Calculations on W₂S₃Se in P3m1 with PBE+D3(BJ) yield a volume of 18.0 Å³ per atom. Calculations on B1 ZrN with PBE yield a volume of 12.1 Å³ per atom. Experiment gives ZrN (Fm-3m) a volume of 11.99 Å³/atom (diffraction). Calculations on FeSi-type BeAu with PBEsol+SOC yield a volume of 12.6 Å³ per atom. Measurements on BeAu (P213) find a volume of 12.71 Å³/atom (diffraction). Calculations on Zn₄CuMgO₆ in P3m1 ((0001) plane strained biaxially by +3%) with PBE yield a volume of 12.6 Å³ per atom. Calculations on TaInPb₂O₆ in P4/mmm with MACE-MPA-0 (machine-learned potential) yield a volume of 14.3 Å³ per atom. With MACE-MPA-0 (machine-learned potential), we obtain for Al₂GaInO₆ in R3 a volume of 10.0 Å³ per atom. Calculations on Hf6CN5 in C2/m (+0.8% uniaxial strain along [100]) with r²SCAN yield a volume of 11.7 Å³ per atom. Calculations on V₂ZnO₆ in C2 ((001) plane strained biaxially by +0.75%) with MACE-MPA-0 (machine-learned potential) yield a volume of 15.0 Å³ per atom. Calculations on cubic perovskite TiBaO₃ ((110) plane strained biaxially by -3%) with rigid-ion Morse (force field) yield a volume of 12.3 Å³ per atom. As measured, unstrained TiBaO3 (Pm-3m) has a volume of 12.87 Å³/atom (diffraction). Calculations on SrZrC2I2 in Cm with PBE+D3(BJ) yield a volume of 24.2 Å³ per atom. With MACE-MPA-0 (machine-learned potential), we obtain for TiZrPb₂O₆ in P4mm a volume of 14.3 Å³ per atom. With PBEsol, we obtain for Pt7Ni in P2/m a volume of 14.5 Å³ per atom. With SCAN, we obtain for W a volume of 15.7 Å³ per atom. Measurements on it find a volume of 15.85 Å³/atom (diffraction). With PET-MAD-S 1.6+D3(BJ) (machine-learned potential), we obtain for 1T-HfSe₂ in P3̄m1 (uniaxial strain ∥ [112̄0]: +1.6%) a volume of 25.3 Å³ per atom. With MACE-MPA-0 (machine-learned potential), we obtain for NiCoFePt in Pmm2 a volume of 12.6 Å³ per atom. With PET-OMat-S (machine-learned potential), we obtain for InAgS₂ in P3m1 a volume of 25.5 Å³ per atom. In experiments on InAgS2 (R-3m), the volume is 19.76 Å³/atom (diffraction). With PBEsol, we obtain for TiHfSrBaO₆ in Pmmm (uniaxial strain ∥ [001]: -2%) a volume of 13.0 Å³ per atom. With WC, we obtain for rock salt InN a volume of 12.5 Å³ per atom. When InN (P63mc) is measured, the volume is 15.39 Å³/atom (diffraction). Calculations on B3P2As in Imm2 with r²SCAN yield a volume of 12.3 Å³ per atom. With revPBE, we obtain for Pb₂SSe in P4/mmm a volume of 29.3 Å³ per atom. Calculations on LuYO₃ in P3m1 ((0001) plane strained biaxially by -1.5%) with PBE yield a volume of 13.3 Å³ per atom. With RPBE, we obtain for OsTcO6 in P4/mmm (at 4 GPa) a volume of 13.3 Å³ per atom. Calculations on Cu₂SeTe in P6̄m2 with PBE yield a volume of 19.1 Å³ per atom. With WC, we obtain for GeSi5 in I-4m2 a volume of 20.4 Å³ per atom.